We ran DFT-PBEsol on Cr1 Mn1 V3 in Cmcm and found that its average volume per atom is 11.9 Å³ per atom. When Co3 Ir2 Y1 in P6/mmm is calculated with MACE-MPA-0 (machine-learned potential), the average volume per atom is 15.5 Å³ per atom. We ran r²SCAN+D3(BJ) on Bi2 F12 Zn1 in P1̄ and found that its average volume per atom is 13.6 Å³ per atom. We ran MS-B86bl on HfTiSn in P-62m and found that its average volume per atom is 20.3 Å³ per atom. We ran PET-OMat-S (machine-learned potential) on WIrO4 in Cmmm (remark: doubtful: it relaxed to a cell whose proportions differ from the given one's by over 8%) and found that its average volume per atom is 11.5 Å³ per atom. When Ga1 Mg1 in P6̄m2 is calculated with r²SCAN+SOC, the average volume per atom is 19.3 Å³ per atom. Experimentally, Ga1 Mg1 (I41/a) has a volume of 19.16 Å³/atom (diffraction). When Sc2CrF8 in C2/m is calculated with PET-OMat-S (machine-learned potential), the average volume per atom is 13.4 Å³ per atom. We ran DFT-r2SCAN on Ba1 Pb4 S3 Te2 in Imm2 and found that its average volume per atom is 31.3 Å³ per atom. When CrN in I4/m is calculated with DFT-r2SCAN, the average volume per atom is 11.0 Å³ per atom. When CrN (Fm-3m) is measured, the volume is 8.92 Å³/atom (diffraction). When As1 Li1 Rb2 in Cmcm is calculated with DFT-PBEsol, the average volume per atom is 33.0 Å³ per atom. We ran DFT-r2SCAN on A15 Mo and found that its average volume per atom is 15.9 Å³ per atom. Measurements on Mo (Im-3m) find a volume of 15.57 Å³/atom (diffraction). When Co5 Fe1 Mn2 Ni12 in Pm is calculated with DFT-PBEsol, the average volume per atom is 10.6 Å³ per atom. We ran DFT-r2SCAN on CdZn2Te3 in Imm2 and found that its average volume per atom is 30.6 Å³ per atom. When Cl4 Hg1 In2 Pb1 in C2/m is calculated with DFT-PBEsol (remark: doubtful: it relaxed to a cell whose proportions differ from the given one's by over 8%), the average volume per atom is 28.3 Å³ per atom. When Ta2 Ti1 in I4/mmm is calculated with DFT-r2SCAN, the average volume per atom is 17.7 Å³ per atom. We ran PET-OMat-S (machine-learned potential) on P1 Sb1 Sn1 Zn1 in Cc and found that its average volume per atom is 27.6 Å³ per atom.